r²SCAN predicts that a neutral Co monovacancy (V_{Co}) (next to 4 Al and 4 Ti) in Ti₂Co₃Al in P4/mmm (simulation box of 24 atoms) has an avg. 1NN radial relaxation around the defect (+ outward, − inward) of -0.032 Å and a maximum displacement of a host atom from its unrelaxed position of 0.097 Å.
r²SCAN gives a Nb₆C₅N(101̄0) slab in P3̄1m (d_slab = 13.8 Å) a WF of 4.2 eV.
r2SCAN+D3(BJ)-ATM+SOC predicts that Au substituting for Ag (next to 10 Ag and 2 Pd) in Pd2Ag7 in P-31m (1 in 21) (remark: doubtful: it includes the strain energy of another functional's geometry) has a substitution energy E_sub of -0.2 eV.
GGA-PBEsol predicts that Hf8Au2SiGeC4 in Imm2 has a ΔHf of -0.8 eV atom⁻¹.
HISS predicts that Co3NiCu10 in C2 has a magnetization M of 0.4 μB per atom.
r²SCAN predicts that TaSnSe₂ in P6₃/mmc (remark: doubtful) has a density of states within about 0.4 eV of the Fermi energy of 0.386 states/eV per atom.
GGA-PBEsol predicts that a neutral Ni monovacancy (V_{Ni}) in Ba₂RhNi in R3m (pure-element reservoirs, 28-atom supercell) has an energy of formation of 1.1 eV.
optB86b-vdW predicts that Ba3Sr3Sn2PbGe3 in C2 (remark: doubtful: it includes the strain energy of another functional's geometry) has an excess enthalpy over a mechanical mixture of Amm2 BaSrSnGe and Amm2 BaSrPbGe of 0.233 meV per atom.
LDA gives a (100) film of BaAg2Ge2 (about 9 Å thick, with Cd for the outermost Ag) (remark: doubtful) a density of states within about 0.2 eV of the Fermi energy of 0.457 states/eV per atom.
MS-B86bl predicts that the (100) surface of Sc3AuO6 in P-1 (9.6 Å film) (remark: doubtful: it includes the strain energy of another functional's geometry) has an E_surf of 1.3 J m-2.
DD-r2SCANH gives Se substituting for S (site 2 of 3) in Ag3PS4 in Pmn21 (1 in 16) a theoretical width of the largest electronic gap close to EF of 2.342 eV and a theoretical E_LUMO − E_HOMO of 2.342 eV. Experimentally, undoped Ag3PS4 (Pmn21) has a band gap of 2.43 eV (powder, diffuse reflectance).
GGA-PBEsol gives V substituting for Ti in SrTiIr in P4/nmm (1 in 8) a substitution energy E_sub of 0.9 eV.
r²SCAN gives Cr on the vanadium site (Cr_{V}) in VPd₂Cu in Fmmm (1 in every 8 substituted) a substitution energy E_sub of 0.4 eV.
r²SCAN gives an ordered InP₀.₂₅As₀.₇₅(110) slab in Pmn2₁ (d_slab = 8.3 Å) an E_surf of 0.8 J m-2.
BEEF-vdW predicts that a neutral Ga monovacancy (V_{Ga}) (5-fold site) in La₂Pd₄Ga₃Si in C222 (pure-element reservoirs, 30-atom supercell) (remark: doubtful: it includes the strain energy of another functional's geometry) has an energy of formation of 1.4 eV.
TM gives AuCuTeSe₃ in P2₁/m a theoretical E_LUMO − E_HOMO of 0.000 eV.